Simulation summary

PBE predicts that thiospinel copper thiochromite has a lattice parameter a of 9.846 Å, a density ρ of 4.116 g/cm3, a mean nearest-neighbour distance of 2.302 Å and a shortest interatomic distance involving Cu of 2.269 Å. Experiment gives it a = 9.81 Å (diffraction).
PBEsol gives TaTiO₄ (P-4m2) (at 12 GPa) an electronic DOS in a window of about ±0.2 eV centered on the Fermi energy of 0.728 states/eV per atom, a spin polarization P close to the Fermi level of 79.65 % and a largest single-site spin moment (m_max) of 0.650 μB.
LDA gives VCuKN₂ (P-4m2) (under biaxial strain of -1% in the (001) plane) (remark: doubtful) a net magnetic moment μ of 0.03 μB/atom.
optB88-vdW gives CuAu₂Cl₃ (P-3m1) a volume of 19.5 Å3/atom.
r2SCAN gives YTaO4 (P21) (+1% biaxial strain in the (010) plane, other dimensions held) a calculated Eg (direct) of 3.830 eV. As measured, unstrained YTaO4 (C2/c) has a band gap of 5.0 eV (transmittance).
PBE predicts that ordered Hf₀.₂₅Zr₀.₅Ti₀.₂₅O₂ (P-4m2) has a calculated Eg (direct) of 2.363 eV.
HSE06@PBE gives wurtzite aluminum antimonide (P6₃mc) (under biaxial strain of +1.5% in the (0001) plane) a calculated Eg of 1.40 eV. Measurements on unstrained AlSb (phase not stated) find a band gap of 1.6 eV (indirect, approximate absorption edge, optical absorption).
MACE-MPA-0 (machine-learned potential) predicts that CdPbSe₂ (P3m1) has a min. optical phonon freq. at Γ (imag. as negative) of 13.36 cm^-1.
PET-OMat-S (machine-learned potential) predicts that VNbO4 (Cmmm) (+1% biaxial strain in the (100) plane, other dimensions held) has a total energy per atom referenced to zero strain of 3.641 meV atom⁻¹ and an average in-plane stress (tensile positive) of 4.811 GPa.
PBEsol gives CoNiB2 (P21/m) (-2.4% uniaxial strain along [001]) a volume of 7.6 Å3/atom.
rev-vdW-DF2 gives a sheet of WS2 (+3% biaxial strain in its plane) a total energy per atom referenced to zero strain of 24.78 meV atom⁻¹ and an average in-plane stress (tensile positive) of 3.833 N/m.
PBEsol predicts that β1-trinickel silicide has an average band velocity magnitude at EF of 1.677 10⁵ m/s.
PBEsol predicts that PdMnSbBi (P3m1) has an E_f of -0.10 eV per atom.
PET-OMAD-S (machine-learned potential) predicts that AlIn₅N₆ (P-4m2) (under biaxial strain of +2.25% in the (001) plane) has a volume of 14.8 Å3/atom.
PBE gives ordered Hg₀.₅Zn₀.₅S (P3m1) a volume of 23.4 Å3/atom.
PBEsol predicts that SnGe (P63mc) has a lattice parameter a of 4.306 Å, a c-axis length of 7.085 Å, a density ρ of 5.585 g/cm3, a mean nearest-neighbour distance of 2.640 Å, a shortest center-to-vertex distance in the Sn coordination polyhedron of 2.640 Å and a maximum first-shell Sn–neighbour separation r_max of 2.654 Å.
PBE gives GaAlIn₄N₆ (Cm) an orientationally averaged effective hole mass (harmonic average) of 0.157 m_0.
MEAM (force field) gives MnFeCo3Ni3 (R-3m) (+1.6% biaxial strain in the (0001) plane) a total energy per atom referenced to zero strain of 5.959 meV atom⁻¹ and an average in-plane stress (tensile positive) of 5.132 GPa.
LAK gives Nb3V2N5 (Amm2) an electronic DOS in a window of about ±0.2 eV centered on the Fermi energy of 0.090 states/eV per atom.
r²SCAN+rVV10 predicts that BiFeO3 (R3c) (at 5 GPa) has a K0 of 155 GPa. As measured, BiFeO3 (R3c) at ambient pressure has a bulk modulus of 100 GPa (powder, synchrotron XRD in a diamond anvil cell at room temperature).
LDA gives 3C-silicon carbide (F-43m) a calculated Eg of 1.33 eV. Experimentally, it has a band gap of 2.2 eV (3C, 298 K).
GW (G₀W₀@LDA) predicts that Sr₂H₂ClBr (P4mm) has a calculated Eg (direct) of 5.935 eV.
PBEsol gives L12 AuAg₃ an E_f of -0.05 eV per atom.
MS2 predicts that CSi3 (P-4m2) has a D(EF) of 0.060 states/eV per atom.
PBE+D3(BJ) gives ordered GaTe₀.₃₇₅Se₀.₃₇₅S₀.₂₅ (Pm) an E_f of -0.47 eV per atom.
PBEsol gives CdS (P3m1) (+1.5% biaxial strain in the (0001) plane) an orientationally averaged effective hole mass (harmonic average) of 0.292 m_0, a total energy per atom referenced to zero strain of 3.049 meV atom⁻¹ and an average in-plane stress (tensile positive) of 1.468 GPa. As measured, unstrained CdS (phase not stated) has a hole mass of 0.8 m_e (weighted average).
LDA predicts that germanium monosulfide (R3m) has a density ρ of 4.604 g/cm3, a mean nearest-neighbour distance of 2.542 Å, a lattice parameter a of 3.735 Å, a c-axis length of 9.379 Å and a S-site bond length averaged over the 3 nearest neighbours of 2.542 Å. As measured, GeS (amorphous) has a density of 3.31 g/cm³ (freshly precipitated powder).
PET-OMat-S (machine-learned potential) gives TaWCr2N2 (P4mm) a min. optical phonon freq. at Γ (imag. as negative) of 98.03 cm^-1.
PBEsol gives GeScInSe₄ (I-4m2) a density ρ of 5.530 g/cm3, a mean nearest-neighbour distance of 2.697 Å, a lattice parameter a of 5.482 Å, a c-axis length of 10.96 Å and an In-site bond length averaged over the 6 nearest neighbours of 2.756 Å.
revPBE gives Sn₃InAu (Cc) an E_f of -0.03 eV per atom.
PBE gives PtRb₂S₂ (Immm) (uniaxial strain ∥ [100]: -3.6%) an orientationally averaged effective hole mass (harmonic average) of 1.418 m_0, a total energy per atom referenced to zero strain of 12.02 meV atom⁻¹ and a stress along the uniaxial loading direction (positive for tension) of -3.864 GPa.
PBEsol predicts that Na₆CTe (P-6m2) has an E_f of 0.22 eV per atom.